Crystal & Symmetry & Case & Theory & Remark & Result & measured \\
\hline
silver thioaluminate & P3m1, no. 156 & - & LDA & doubtful: it includes the strain energy of another functional's geometry & enthalpy of formation -0.8 eV per atom & - \\
MgZnSn$_2$As$_4$ & I-4, no. 82 & under biaxial strain of +2% in the (100) plane & PET-OMat-S (machine-learned potential) & - & minimum optical phonon frequency ω$_{min}$ at the Γ point (imaginary modes negative) 60.10 1/cm & - \\
PdSbAs & Pmn2$_1$, no. 31 & under biaxial strain of +0.8% in the (001) plane & PBEsol & - & average volume per atom 21 Å^3/atom & - \\
CdI2-type silicon(IV) sulfide & P-3m1, no. 164 & under biaxial strain of -1.5% in the (0001) plane & LDA & - & average volume per atom 17 Å^3/atom & unstrained SiS2 (I-42d): volume = 21.34 Å³/atom (diffraction) \\
zinc blende indium monoantimonide & - & +2.4% strain applied along the [001] axis & r2SCAN & - & minimum optical phonon frequency ω$_{min}$ at the Γ point (imaginary modes negative) 171.2 1/cm; Tr(κ$_L$)/3 at 300 K 15.78 W/mK; κ$_{lat}$ ⊥ c at 300 K 15.63 W/mK; lattice contribution to the c-axis thermal conductivity at 300 K 16.08 W/mK; isotopically pure lattice thermal conductivity κ$_{pure}$ at 300 K, averaged over x, y and z 15.89 W/mK & unstrained InSb (F-43m): thermal conductivity = 0.18 W/(cm K), or 18 W/(m K) (300 K); unstrained InSb (sphalerite, F-43m): thermal conductivity = 16 W/(m K) (300 K); unstrained InSb (zincblende, F-43m): thermal conductivity = 18 W/(m K) (298 K) \\
Ba3CaMg2 & P4/mmm & - & PBEsol & doubtful & c-axis Drude plasma frequency 2.052 eV & - \\
Zr$_2$TaNbGe$_2$ & P-4m2, no. 115 & - & optB86b-vdW & - & average volume per atom 19 Å^3/atom & - \\
MgCd$_3$Hg$_2$Te$_6$ & P3m1, no. 156 & - & mTASK & - & electron effective mass 0.10 m_e & - \\
MnCoAl & P4/nmm, no. 129 & - & LDA & - & computed E$_{gap}$ 0.0 eV & - \\
NiCu$_4$ & I4/m, no. 87 & - & LDA & - & mean density of states in a window of roughly ±0.2 eV centred on E$_F$ 0.401 states/eV per atom & - \\
NaRb$_2$TlCl$_6$ & R-3, no. 148 & - & r²SCAN+rVV10 & - & computed direct band gap 2.587 eV & - \\
CdSnGeZnS$_4$ & Pm, no. 6 & - & RPA@r²SCAN & - & enthalpy of formation -0.6 eV per atom & - \\
cubic indium mononitride & - & +1.2% strain applied along the [111] axis & LDA & - & computed E$_{gap}$ 0.0 eV & unstrained InN (zincblende, F-43m): band gap = 0.61 eV (direct) \\
Mo$_3$Ge & P4/mmm, no. 123 & - & r2SCAN & - & average volume per atom 15 Å^3/atom & - \\
pyrochlore Lu2V2O7 & Fd-3m & at 12 GPa & MACE-MPA-0 (machine-learned potential) & - & minimum optical phonon frequency ω$_{min}$ at the Γ point (imaginary modes negative) 72.97 1/cm & - \\
mercuric molybdate & C2/c, no. 15 & +2.4% strain applied along the [100] axis & r2SCAN & - & minimum optical phonon frequency ω$_{min}$ at the Γ point (imaginary modes negative) 64.68 1/cm; average ε$_∞$ 5.113; long-wavelength refractive index n$_∞$ averaged over polarisation directions 2.261 & - \\
MgCdHg2S4 & Pm & - & PBEsol+D3(BJ) & without LO-TO splitting & maximum zone-center phonon frequency (no LO-TO splitting) 368 1/cm & - \\
KCaI$_2$Br & Cmcm, no. 63 & - & PET-OMat-S+D3(BJ) (machine-learned potential) & - & aggregate shear-wave velocity V$_S$ 1.587 km/s; θ$_D$ from elastic constants 158.8 K & - \\
TaNO & I4$_1$md, no. 109 & under biaxial strain of -0.75% in the (001) plane & r2SCAN & without LO-TO splitting & maximum zone-center phonon frequency (no LO-TO splitting) 791 1/cm & unstrained TaNO (P21/c): highest zone-centre phonon = 835 cm⁻¹ (powder, Raman at ambient conditions) \\
HfMoGe & Pnma, no. 62 & +0.5% strain applied along the [010] axis & PBEsol & - & minimum optical phonon frequency ω$_{min}$ at the Γ point (imaginary modes negative) 83.42 1/cm & - \\
Cu$_2$MgSiS$_3$Te & Cm, no. 8 & - & r2SCAN & without LO-TO splitting & maximum zone-center phonon frequency (no LO-TO splitting) 483 1/cm & - \\
NiAu$_3$ & P6$_3$/mmc, no. 194 & - & OFR2 & - & mean density of states in a window of roughly ±0.2 eV centred on E$_F$ 0.611 states/eV per atom; energy relative to the P4/mmm phase 52.07 meV per atom & - \\
Ti$_5$Ru$_4$Al & P4/mmm, no. 123 & - & vdW-DF & - & mean density of states in a window of roughly ±0.2 eV centred on E$_F$ 0.513 states/eV per atom & - \\
Sn$_2$ZnO$_3$ & P2$_1$/m, no. 11 & - & r2SCAN & doubtful & direction-averaged hole mass m$_h$ (harmonic mean) 2.307 m_e & - \\